In experiments on GdTaO4 (C2/c), the saturation moment per atom is 1.147 μB (powder, saturating magnetisation at 2 K and 9 T). According to HSE06 hybrid DFT, M-gadolinium orthotantalate (remark: the magnetic order is undecided) has a net magnetization of 0.0 Bohr magnetons per atom.
According to r2SCAN+rVV10, AlCuMg2Se4 [#82] has a B0 of 61 GPa.